bismuth titanium oxide (Bi<sub>12</sub>TiO<sub>20</sub>) in I23, cubic was studied in r²SCAN+rVV10, where its isotropic shear modulus equals 35.7 GPa, its isotropic Young's modulus equals 91.1 GPa, its isotropic Poisson's ratio equals 0.275, its elastic constant C11 equals 139 GPa, its elastic constant C12 equals 31.7 GPa and its elastic constant C13 equals 31.7 GPa. As measured, it has a C11 of 112 GPa (295 K, piezoelectric resonance) and a C12 of 28 GPa (295 K).
Within r²SCAN+D3, rocksalt NaF in Fm-3m, cubic is found to have an isotropic shear modulus of 37.3 GPa, an isotropic Young's modulus of 92.0 GPa, an isotropic Poisson's ratio of 0.234, an elastic constant C11 of 130 GPa, an elastic constant C12 of 21.8 GPa and an elastic constant C13 of 21.8 GPa. Experiment gives it a shear modulus of 31 GPa (polycrystal, 298 K), a Young's modulus of 77 GPa (cubic, 293 K, polycrystal average from single-crystal data), a Poisson's ratio of 0.236 (NaCl structure, polycrystal, 298 K, Voigt-Reuss-Hill average of single-crystal constants, from single-crystal elastic constants), a C11 of 97 GPa (NaCl type, single crystal, 300 K) and a C12 of 24.59 GPa (300 K).
cubic perovskite TlMnCl<sub>3</sub> was studied in optB86b-vdW, where its isotropic shear modulus equals 19.1 GPa, its isotropic Young's modulus equals 49.2 GPa, its isotropic Poisson's ratio equals 0.290, its elastic constant C11 equals 66.9 GPa, its elastic constant C12 equals 25.1 GPa and its elastic constant C13 equals 25.1 GPa.
chalcopyrite CuGaTe<sub>2</sub> was studied in OFR2, where its isotropic shear modulus equals 27.5 GPa, its isotropic Young's modulus equals 71.2 GPa, its isotropic Poisson's ratio equals 0.294, its elastic constant C11 equals 81.3 GPa, its elastic constant C12 equals 45.9 GPa and its elastic constant C13 equals 45.7 GPa. As measured, CuGaTe2 (I-42d) has a Young's modulus of 60.4 GPa (chalcopyrite, ultrasound).
MnP-type NiSi was studied in B3LYP, where its isotropic shear modulus equals 92.9 GPa, its isotropic Young's modulus equals 233 GPa, its isotropic Poisson's ratio equals 0.252, its elastic constant C11 equals 269 GPa, its elastic constant C12 equals 133 GPa and its elastic constant C13 equals 88.8 GPa. When NiSi (Pnma) is measured, the Young's modulus is 132 GPa (average for polycrystalline thin film).
Within OFR2, stibnite Sb<sub>2</sub>S<sub>3</sub> is found to have an isotropic shear modulus of 14.9 GPa, an isotropic Young's modulus of 37.2 GPa, an isotropic Poisson's ratio of 0.252, an elastic constant C11 of 26.1 GPa, an elastic constant C12 of 14.9 GPa and an elastic constant C13 of 9.6 GPa.
spinel ZnCr<sub>2</sub>O<sub>4</sub> was studied in revPBE+D3, where its isotropic shear modulus equals 61.7 GPa, its isotropic Young's modulus equals 166 GPa, its isotropic Poisson's ratio equals 0.347, its elastic constant C11 equals 247 GPa, its elastic constant C12 equals 149 GPa and its elastic constant C13 equals 149 GPa.
Within optB88-vdW, Bi12 O20 Si1 in I23, cubic is found to have an isotropic shear modulus of 32.8 GPa, an isotropic Young's modulus of 83.5 GPa, an isotropic Poisson's ratio of 0.275, an elastic constant C11 of 125 GPa, an elastic constant C12 of 30.1 GPa and an elastic constant C13 of 30.1 GPa. In experiments on it, the shear modulus is 33 GPa, the Young's modulus is 84 GPa, the Poisson's ratio is 0.28, the C11 is 129.8 GPa (cubic, single crystal, 298 K) and the C12 is 30.2 GPa.